r2SCANh predicts that PbZrO4 (I41/a, No. 88) has a ΔE_f of -2.31 eV per atom.
r2SCAN+rVV10 predicts that PbGa2Br4 (Cmmm, No. 65) has a modulus of rigidity (G) of 7 GPa and a Young's modulus of elasticity of 18 GPa.
the RPA on the bulk modulus (on r2SCAN's orbitals) predicts that Sc2Au2Sn (P4/mbm, No. 127) has a bulk modulus in the random-phase approximation of 110.3 GPa.
r2SCAN+rVV10 predicts that Cd8Se7S (F-43m) has a ΔE_f of -0.73 eV per atom.
DFT (r2SCAN) gives La4BiTe3 (I4/mmm) a modulus of rigidity (G) of 27 GPa and a Young's modulus of elasticity of 70 GPa.
AFQMC on cohesion (against r2SCAN+rVV10) gives Cs2TeS4 (C2/m, No. 12) a ΔE_coh (AFQMC − DFT) of -0.10 eV per atom.
DFT (r2SCAN) predicts that CaBeO2 (I-42d, No. 122) has an average volume per atom of 10.1 A^3/atom.
r2SCAN+U gives 2H-BaNiO3 (P63/mmc) a total magnetic moment per atom of 0.00 Bohr magnetons per atom.
DFT (r2SCAN) gives CoMnN2 (R3m, No. 160) an average volume per atom of 10.2 A^3/atom.
DFT (r2SCAN) predicts that the (001) surface of wollastonite (CaSiO3) (P-1) has an IP of 6.09 eV.
r2SCAN+rVV10 predicts that 2H-SiC (P63mc) has an average volume per atom of 10.3 A^3/atom. Experimentally, it has a volume of 10.34 Å³/atom (diffraction).
DFT (r2SCAN) predicts that a (210)-oriented surface of Ba2AgInO4 (P4/mmm, No. 123) has a surface energy of 0.83 J m⁻².
the RPA on the bulk modulus (on r2SCAN's orbitals) predicts that AsTe3 (R-3m) has a bulk modulus in the random-phase approximation of 60.8 GPa.
DFT (r2SCAN) gives LiAg5Au4 (Cmmm, No. 65) a density of 13.07 g/cm3, a formation energy with respect to competing phases of 11 meV per atom, a cohesion energy of 3.12 eV per atom and a total density of states (TDOS) at E_F of 0.25 per eV per atom.
r2SCAN+rVV10 predicts that vanadium(V) oxide (C2/m, No. 12) has a calculated VBM–CBM gap of 1.91 eV. In the lab, V2O5 (Pmmn) shows a band gap of 2.34 eV.
r2SCAN+rVV10 predicts that Ga2SiS (P-3m1, No. 164) has a total magnetic moment per atom of 0.00 Bohr magnetons per atom.
DFT (r2SCAN) predicts that the (105) surface of MgNi2Si2 (I4/mmm) (no spin) has a surface energy of 1.37 J m⁻².
DFT (r2SCAN) gives ScAg2 (I4/mmm, No. 139) a bulk modulus B of 99 GPa.
DFT (r2SCAN) predicts that CaIn2Cl4 (Pbam, No. 55) has an average volume per atom of 30.9 A^3/atom.
DFT (r2SCAN) predicts that RaFeO3 (P4/mbm, No. 127) has a bulk modulus B of 105 GPa.
DFT (r2SCAN) predicts that a (101)-oriented surface of Nb4FeP (P4/nbm, No. 125) has a work function Φ of 3.84 eV.
hybrid DFT (HSE06) predicts that barium tritelluride (P-421m, No. 113) has a calculated direct gap E_g^dir of 1.59 eV.
DFT (r2SCAN) predicts that a (0001)-oriented surface of BaGdZn2Ge2 (P-3m1, No. 164) has a work function Φ of 2.26 eV.
DFT (r2SCAN) predicts that a (112)-oriented surface of luzonite Cu3AsS4 has a surface energy of 0.36 J m⁻².